Task: estimate the DFT-PBE result for V2SiGe [Pmmm, No. 47].
Answer: cell volume per atom 13.8 A^3/atom

Task: estimate the PBE+D3(BJ) result for Mo3SnS4Se4 [Pmm2, No. 25] (ε_biax = -1.5% in the (010) plane) (remark: doubtful).
Answer: elastic strain energy 4.997 meV/atom

Q: What does MEAM (force field) give for Mn2FeNi [P4/mmm, No. 123]?
A: The C11 is 146.6 GPa, the C12 is 171.8 GPa, the C13 is 138.2 GPa, the C33 is 193.0 GPa and the C44 is 100.7 GPa.

Task: estimate the rev-vdW-DF2 result for HfSnSe4 [P-3m1, No. 164] (external pressure of 6 GPa).
Answer: cell volume per atom 23.1 A^3/atom

Task: estimate the PBE+U result for RbFeSnO4 [P31c, No. 159].
Answer: highest spin magnetic moment among all atomic sites 4.220 μ_B

Q: What does PBE+U give for MgNi6O8 [P-1, No. 2]?
A: The cell parameter a is 6.473 Å, the b is 6.499 Å and the unit cell dimension c is 6.507 Å.

Q: What does DFT-PBE give for an ultrathin sheet of Al2NCl?
A: The ionization potential (IP) is 5.35 eV.

Q: What does LAK give for Cr3MnSi4 [R3, No. 146] (remark: doubtful)?
A: The highest spin magnetic moment among all atomic sites is 2.084 μ_B.

Task: estimate the DFT-PBEsol result for alpha-tungsten trioxide [P4/ncc, No. 130] (uniaxial strain ∥ [110]: -3%).
Answer: uniaxial normal stress (compression negative) -7.819 GPa

Q: What does LAK give for SnPbGe2 [R3m, No. 160]?
A: The formation energy from the elements is 0.13 eV/atom.

Q: What does PET-OMat-S (machine-learned potential) give for Li2BaTa2O7 [I4/mmm, No. 139] (uniaxial strain ∥ [110]: -1.5%)?
A: The cell volume per atom is 12.4 A^3/atom.

Task: estimate the GFN1-xTB (tight binding) result for α-silicon nitride (ε_biax = +1.5% in the (0001) plane).
Answer: calculated smallest direct gap 4.563 eV
When unstrained Si3N4 (P31c) is measured, the optical gap is 5.6 eV (powder, diffuse reflectance edge).

Task: estimate the HSE06@PBE result for an ultrathin sheet of germanium monoxide.
Answer: ionization potential (IP) 6.24 eV

Task: estimate the DFT-r2SCAN result for Al3NAsSb [P3m1].
Answer: density 3.984 g cm⁻³, mean NN distance 2.228 Å, cell parameter a 3.816 Å, unit cell dimension c 9.640 Å and average N-site bond length (4 nearest neighbors) 2.156 Å

Task: estimate the DFT-r2SCAN result for ZrSi2-type hafnium digermanide (ε_biax = -1% in the (001) plane).
Answer: cell volume per atom 17.5 A^3/atom
Experiment gives unstrained HfGe2 (Cmcm) a volume of 18.03 Å³/atom (diffraction).

Q: What does DFT-PBEsol give for HfW2VN2 [P4mm, No. 99] (external pressure of 6 GPa)?
A: The N(E) within ~0.2 eV of EF is 0.405 states/eV per atom.